HSE03 run on RbSbTe2 in R3m, No. 160 finished: calculated direct band gap = 1.525 eV
r2SCAN+D3(BJ) run on β-indium monoselenide, +2% axial strain in the [1-100] direction finished: calculated direct band gap = 0.729 eV; vs experiment: InSe (P63/mmc): band gap = 1.34 eV (as the energy of the lowest free exciton, at 17 K, by optical absorption, on a single crystal)
r2SCAN+rVV10 run on pyrite-type platinum pernitride, -0.75% axial strain in the [001] direction finished: calculated direct band gap = 1.855 eV
HSEsol run on vacancy-ordered double perovskite Rb2SeBr6 in Fm-3m, No. 225 finished: calculated direct band gap = 2.877 eV
PBEsol run on ZnTe in Pmmn finished: calculated direct band gap = 1.174 eV; vs experiment: ZnTe (cubic, F-43m): band gap = 2.28 eV (300 K, direct)
DD-RSH-CAM run on Li2H4O2BrI in Pmm2, No. 25, +1% strain along [001], no Poisson relaxation finished: calculated direct band gap = 6.431 eV
r2SCAN+D3(BJ) run on Ba3Sc2S6 in I4/mmm, No. 139, constrained to the Ba3Lu2S6 lattice finished: calculated direct band gap = 1.565 eV
rSCAN run on RbCdIrBr4Cl2 in C2, No. 5, (100)-plane biaxial strain: +3.6%, cell clamped out of plane finished: calculated direct band gap = 2.252 eV
mTASK run on LiScC in F-43m, No. 216, +2% strain along [111], no Poisson relaxation finished: calculated direct band gap = 1.606 eV
rVV10 run on AgC2N3 (silver dicyanamide) in Cmcm, No. 63 (remark: doubtful: it relaxed to a cell whose proportions differ from the given one's by over 8%) finished: calculated direct band gap = 2.971 eV
HSE06 run on BaSrSi in F-43m, No. 216 finished: calculated direct band gap = 0.597 eV
mBJ run on Zn3In2O6 in R3m, No. 160, (0001)-plane biaxial strain: +1.5% finished: calculated direct band gap = 2.219 eV; vs experiment: unstrained Zn3In2O6 (lamellar, wurtzite-type ZnO slabs interspersed with InO3 lamella, R-3m): band gap = 2.6 eV
HISS+SOC run on Ag2SiSe2Te in Cmc21, No. 36 finished: calculated direct band gap = 1.940 eV
AM05 run on AgSb3O6 in P2/m, No. 10 finished: calculated direct band gap = 0.733 eV
HSE06 run on LiO in P-6m2 finished: calculated direct band gap = 4.659 eV; vs experiment: LiO (P63/mmc): optical gap = 3.0 eV (powder, 295 K, UV/Vis diffuse reflectance)
optB86b-vdW run on Ga3AlPAs3 in Pmm2, No. 25, (001)-plane biaxial strain: -1.5% finished: calculated direct band gap = 0.888 eV
HSE06 run on BaAg2SiSe4 in I222, No. 23 finished: calculated direct band gap = 1.734 eV
DD-PBE0 run on Be2Hg2ZnS5 in I-4m2, No. 119, -2.4% axial strain in the [110] direction finished: calculated direct band gap = 1.992 eV
revM11 run on K3AuO2 in Ibam, on the lattice of K3AgO2 finished: calculated direct band gap = 8.061 eV
GW (G₀W₀@PBE) run on BN (boron nitride) in P-6m2, No. 187 finished: calculated direct band gap = 5.895 eV; vs experiment: BN (hexagonal (layered), P63/mmc): smallest direct gap = 6.42 eV (film, 300 K, photocurrent excitation spectroscopy)
rev-vdW-DF2 run on ScAlN2 in Pmmn, No. 59 finished: calculated direct band gap = 0.860 eV
WC run on BaSc2Te4 in Cccm, on the lattice of BaIn2Te4 finished: calculated direct band gap = 1.496 eV
LDA run on Mg2SeBr2 in P-3m1, No. 164 finished: calculated direct band gap = 2.955 eV
WC run on Sc3AlN4 in Pm-3m, No. 221, (001)-plane biaxial strain: +4.5% finished: calculated direct band gap = 0.221 eV
M05 run on AtCl3 in Cmc21, +5.4% shear strain between [100] and [001] finished: calculated direct band gap = 3.287 eV
HSE06 run on TiNH in F-43m, No. 216 finished: calculated direct band gap = 1.417 eV
PBE0 run on SrBi2O6 in P-31m, No. 162, under 6 GPa finished: calculated direct band gap = 3.782 eV
HSE06 run on zinc-blende ZnSe in F-43m, +0.75% uniaxial strain along [110] finished: calculated direct band gap = 2.391 eV; vs experiment: ZnSe (F-43m): band gap = 2.7 eV (p-type)
evGW@r2SCAN run on Na2LiO3 in Cm, No. 8 finished: calculated direct band gap = 6.107 eV
LDA run on Cu2Ga2SeTe3 in C2 finished: calculated direct band gap = 0.323 eV
r2SCAN+D3(BJ) run on BaYCuSe3 in Cmcm, No. 63 finished: calculated direct band gap = 1.466 eV
HISS run on SrMg2H6 in P-31m, -1.5% biaxial strain in the (11-20) plane finished: calculated direct band gap = 4.505 eV, strain-induced change in total energy = 1.312 meV per atom, average in-plane stress (σxx + σyy)/2 (tensile > 0) = -1.104 GPa